First-principles data

[DFT-r2SCAN] Al8AsPS4 [Amm2, orthorhombic]: enthalpy of formation = -0.44 eV/atom
[DFT-r2SCAN] HfCo2Sn [P42/mmc, tetragonal], spins alternating (110) planes (remark: doubtful): total magnetic moment per atom = 0.00 μ_B/atom; vs measured: HfCo2Sn (Fm-3m): net moment = 0.502 μB/atom (or 2.15 when corrected for impurity phases, extrapolated to 0 K, by SQUID magnetometry, on an arc-melted, annealed sample)
[SCAN+rVV10] B2 IrAl, -0.75% biaxial strain in the (111) plane (remark: doubtful): average vF = 4.517 10⁵ m/s
[DFT-PBEsol] CdZrN2 [I41/amd, tetragonal], on the lattice of MgZrN2: theoretical smallest direct gap = 1.666 eV
[DFT-r2SCAN] YCoNi3Sn6 [Cm, monoclinic], -2% biaxial strain in the (001) plane: longest Y–neighbour distance in the first coordination sphere = 3.746 Å, strain perpendicular to the (001) plane = 3.205 %
[WC] KSnAs [P63mc, hexagonal]: volume = 30.9 Å³ per atom; vs measured: volume = 31.21 Å³/atom (diffraction)
[MS0] In3PAs2 [Pm, monoclinic], Pm order with 44% unlike pairs (remark: doubtful: the gap is so narrow that the bands may be inverted): reciprocal of the direction-averaged inverse hole effective mass = 0.059 m₀
[rVV10] Ag2S3 [R-3m, rhombohedral], at 2.5 GPa: volume = 18.3 Å³ per atom
[vdW-DF-cx] Cs2KSbF6 [Fm-3m]: theoretical bandgap energy = 4.26 eV
[DFT-r2SCAN] full-Heusler HfNi2Sn [Fm-3m]: volume = 15.1 Å³ per atom; vs measured: volume = 15.19 Å³/atom (diffraction)
[DFT-PBEsol] Ba2NiPtO6 [P3m1, trigonal] (remark: doubtful): reciprocal of the direction-averaged inverse hole effective mass = 2.477 m₀
[DFT-r2SCAN] LaInTeSe [Pm, monoclinic]: theoretical smallest direct gap = 0.659 eV
[SevenNet-0 (machine-learned potential)] AgSn2Se3 [Immm, orthorhombic], +1% biaxial strain in the (001) plane: E_strain = 1.201 meV atom⁻¹, average in-plane normal stress (+ tensile, − compressive) = 0.761 GPa
[DFT-PBEsol] 1T-NbS2, at 2 GPa: electronic DOS in a window of about ±0.2 eV centered on the Fermi energy = 0.587 states/eV per atom, average vF = 4.581 10⁵ m/s
[TM] IrRu7 [Fm-3m, cubic], +1.5% shear strain between [110] and [001]: electronic DOS in a window of about ±0.2 eV centered on the Fermi energy = 1.003 states/eV per atom
[DFT-r2SCAN] NiGe4 [P3121, trigonal], +2% biaxial strain in the (0001) plane, other dimensions held: average nearest-neighbour interatomic distance = 2.504 Å, shortest center-to-vertex distance in the Ge coordination polyhedron = 2.479 Å, longest Ge–neighbour distance in the first coordination sphere = 3.048 Å
[DFT-r2SCAN] stannite Cu2CdSnS4 [I-42m], +0.5% uniaxial strain along [100]: volume = 21.2 Å³ per atom
[HSE06+D3] BNH5Br [Cmc21, orthorhombic]: theoretical smallest direct gap = 6.684 eV, median of the optical transition energies = 11.05 eV
[DFT-PBEsol] Fe3CoMnNi [P4mm, tetragonal]: electronic DOS in a window of about ±0.2 eV centered on the Fermi energy = 1.333 states/eV per atom, spin polarization around the Fermi energy = -24.41 %, largest atomic spin magnetic moment = 2.716 μ_B
[r2SCAN+rVV10] PbSi5Se8 [C2/m, monoclinic]: volumetric mass density = 5.362 g/cc, average nearest-neighbour interatomic distance = 2.563 Å, lattice constant a = 29.10 Å, unit cell dimension b = 3.478 Å, unit-cell edge length c = 6.090 Å, β (conventional cell) = 100.2 deg
[DFT-r2SCAN] CaCu3Si2 [C2/m, monoclinic]: volumetric mass density = 5.052 g/cc, average nearest-neighbour interatomic distance = 2.465 Å, lattice constant a = 14.89 Å, unit cell dimension b = 3.899 Å, unit-cell edge length c = 7.120 Å, β (conventional cell) = 114.2 deg
[DFT-r2SCAN] CaCdNb4O12 [C2/m, monoclinic], -1.5% uniaxial strain along [010]: theoretical smallest direct gap = 3.756 eV
[WC] InRuO3 [Pnma, orthorhombic]: total magnetic moment per atom = 0.13 μ_B/atom
[PET-OMat-S (machine-learned potential)] MnGe7SeTe7 [Cm]: Hill shear modulus = 15.37 GPa, Young's modulus (Voigt–Reuss–Hill average) = 39.61 GPa, νH = 0.288, speed of sound (longitudinal, polycrystalline) = 2.971 km s⁻¹, aggregate shear-wave velocity VS = 1.620 km s⁻¹, Debye characteristic temperature from elastic data = 178.9 K
[DFT-r2SCAN] ZrGa6 [Fm-3m]: volume = 18.6 Å³ per atom
[DFT-PBEsol] Mn3C4 [Immm], on the lattice of Mn3B4: total magnetic moment per atom = 0.44 μ_B/atom
[SevenNet-0 (machine-learned potential)] Na2Zn7Al [P-4m2, tetragonal]: lowest optical phonon frequency at Γ (imaginary shown as negative) = 50.29 cm^-1
[DFT (LDA)] TaFeTe2 [P3m1, trigonal], spins parallel: total magnetic moment per atom = 0.17 μ_B/atom
[DFT-r2SCAN] FeCoNi2B4 [Pm], +3% uniaxial strain along [100]: lattice constant a = 4.007 Å, unit cell dimension b = 2.968 Å, unit-cell edge length c = 5.262 Å, volumetric mass density = 7.307 g/cc, average nearest-neighbour interatomic distance = 1.953 Å, shortest center-to-vertex distance in the Co coordination polyhedron = 2.099 Å
[DFT-r2SCAN] GaSe2 [P1, triclinic], +1.6% uniaxial strain along [100]: effective mass of electrons = 0.24 m₀
[DFT-r2SCAN] Hg2SeTe [R3m]: elastic stiffness c44 = 11.77 GPa, νH = 0.363, speed of sound (longitudinal, polycrystalline) = 2.836 km s⁻¹, aggregate shear-wave velocity VS = 1.316 km s⁻¹, Debye characteristic temperature from elastic data = 138.2 K
[DFT-PBEsol] antifluorite K2SnCl6: volumetric mass density = 2.788 g/cc, average nearest-neighbour interatomic distance = 2.675 Å, lattice constant a = 9.919 Å, average of the 12 shortest interatomic distances from the K site = 3.507 Å; vs measured: density = 2.71 g/cm³ (cubic), a = 9.98 Å (K2PtCl6 type)